Formula & Symmetry & System & lab value & Theory & Remark & Result \\
\hline
N3 Nb2 V1 & Cm & uniaxial strain ε = +3% along [001] & - & CHGNet 0.3.0 (machine-learned potential) & - & volume 10.4 Å³ per atom \\
WMoN2 & Pmm2 & -0.75% uniaxial strain along [010] & - & DFT-PBEsol & without LO-TO splitting & top optical phonon 582 cm⁻¹ \\
tetragonal rutile vanadium dioxide & - & - & density 4.65 g/cm³ (tetragonal, theoretical density), a = 4.54 Å (rutile, X-ray diffraction) & DFT-r2SCAN & - & density 4.721 g/cm³; mean distance to the nearest neighbour 1.909 Å; lattice constant a 4.540 Å; lattice constant c 2.831 Å; mean distance from the V site to its 6 nearest neighbours 1.916 Å \\
Bi1 Hf6 Sb1 & P$\bar{6}$m2 & - & - & SevenNet-l3i5 (machine-learned potential) & - & elastic constant C44 12.18 GPa \\
Co1 Ni3 Si8 & C2/m & - & - & PET-MAD-S 1.6 (machine-learned potential) & - & volume 12.7 Å³ per atom \\
C2 Hf1 Mo1 V1 & R3m & - & - & PET-OMat-S (machine-learned potential) & - & volume 12.1 Å³ per atom \\
GaAs (gallium arsenide) & - & two-dimensional (2D) nanosheet & - & PBE+D3(BJ) & doubtful & work function 5.10 eV \\
γ-lithium phosphate & - & -2% equibiaxial strain in (001) & unstrained Li3PO4 (Pnma): optical gap 8.37 eV (single crystal, 78 K, optical absorption edge at K = 100 cm-1) & HSE06@PBE & - & calculated band gap 7.90 eV \\
Pb1 S1 Se1 Sn1 & Pmm2 & - & - & WC & - & volume 27.0 Å³ per atom \\
NbWO5 & Amm2 & - & - & DFT-PBE & doubtful & density of states within about 0.4 eV of the Fermi level 0.357 states/eV per atom \\
TaAs (tantalum arsenide) & I4$_1$md & -0.8% equibiaxial strain in (001) & - & DFT-PBEsol & - & volume 17.0 Å³ per atom \\
Mn2 O6 Sn1 Ti1 & R3 & - & - & SevenNet-0 (machine-learned potential) & - & volume 11.9 Å³ per atom \\
AlN (aluminum nitride) & P6$_3$/mmc & NiAs-type starting geometry & AlN (F-43m): smallest direct gap 5.93 eV (film, spectroscopic ellipsometry) & TPSS & - & calculated smallest direct gap 5.067 eV \\
tetragonal potassium niobate & - & +0.75% equibiaxial strain in (001) & - & DFT (LDA) & - & energy relative to the unstrained cell 1.701 meV/atom; mean in-plane stress, positive in tension 3.180 GPa \\
Sc4In3AlN8 & Pm & - & - & DFT-r2SCAN & - & hole mass (harmonic mean over directions) 0.500 m_e \\
Cd1 Pb1 S2 & P3m1 & - & - & CHGNet 0.3.0 (machine-learned potential) & - & volume 29.9 Å³ per atom \\
Ta5TiC6 & Cmmm & - & - & DFT-PBEsol & - & lattice constant a 4.422 Å; lattice constant c 4.423 Å; density 13.14 g/cm³; mean distance to the nearest neighbour 2.191 Å \\
ordered Sn$_{0.25}$Ge$_{0.5}$Si$_{0.25}$O$_2$ & C2/m & +1% equibiaxial strain in (001) & - & PBEsol+D3 & - & hole mass (harmonic mean over directions) 1.399 m_e \\
AgCuSe & Cmcm & +1.8% shear strain between [001] and [100] & - & DFT-PBEsol & without LO-TO splitting & top optical phonon 231 cm⁻¹ \\
CdI2-type tin diselenide & - & uniaxial strain ε = +2% along [1$\bar{1}$00] & - & rev-vdW-DF2 & without LO-TO splitting & top optical phonon 224 cm⁻¹ \\
Lu1 S2 Se2 Ta1 & - & two-dimensional (2D) nanosheet & - & DFT-PBE & - & work function 5.71 eV \\
Ba2 O9 Pb1 Ti3 & P$\bar{3}$m1 & - & - & DFT-PBEsol & - & hole mass (harmonic mean over directions) 0.792 m_e; shear modulus (Hill average) 109.3 GPa; Young's modulus (Hill average) 273.7 GPa; elastic constant C11 335.4 GPa; elastic constant C12 110.8 GPa \\
ordered In$_{0.4}$Al$_{0.4}$Ga$_{0.2}$N & C2 & - & - & HSE06@PBE & - & calculated smallest direct gap 2.611 eV \\
Mg1 O6 Zn5 & P$\bar{4}$m2 & uniaxial strain ε = -1.5% along [100] & - & DFT-PBE & - & lattice constant c 13.97 Å; density 5.045 g/cm³; mean distance to the nearest neighbour 1.995 Å; shortest distance from Zn to its first shell of neighbours 1.998 Å; longest distance from Zn to its first shell of neighbours 2.004 Å; mean transverse strain 0.514 % \\
ordered MnPS$_{1.5}$Se$_{1.5}$ & Cm & -0.5% equibiaxial strain in (001) & - & rev-vdW-DF2 & - & lattice constant a 6.134 Å; lattice constant b 10.63 Å; lattice constant c 6.890 Å; density 3.909 g/cm³; mean distance to the nearest neighbour 2.200 Å; shortest distance from P to its first shell of neighbours 2.047 Å \\
La2 Na2 O10 Si3 & I4/mmm & -0.8% equibiaxial strain in (001) & - & DFT-r2SCAN & - & strain normal to the (001) plane 0.691 % \\
Rb2TeI6 & Fm-3m & on the lattice of Cs2TeI6 & - & DFT-r2SCAN & - & mean distance to the nearest neighbour 3.234 Å; mean distance from the Rb site to its 12 nearest neighbours 4.206 Å \\
HfNbAlC & P63mc & - & - & PET-MAD-S 1.6 (machine-learned potential) & - & energy relative to the P-3m1 order with 0% unlike pairs -21.81 meV/atom \\
ordered MoSe$_{1.75}$Te$_{0.25}$ & Pm & +4.5% equibiaxial strain in (001) & - & PBE+SOC & - & calculated band gap 0.20 eV \\
ordered ZnSn$_{0.5}$Ge$_{0.5}$O$_3$ & R3 & (10$\bar{1}$0) plane strained biaxially by +1.5%, remaining dimensions unchanged & - & MACE-MPA-0+D3(BJ) (machine-learned potential) & - & energy relative to the unstrained cell 6.179 meV/atom; mean in-plane stress, positive in tension 6.005 GPa \\
Lu2RuFeSi2 & P-4m2 & - & - & TPSS & doubtful: it includes the strain energy of another functional's geometry & energy of formation -0.73 eV per atom \\
Tl8SeS4Te3 & Cmm2 & - & - & DFT-PBE & doubtful: it includes the strain energy of another functional's geometry & energy of formation -0.17 eV per atom \\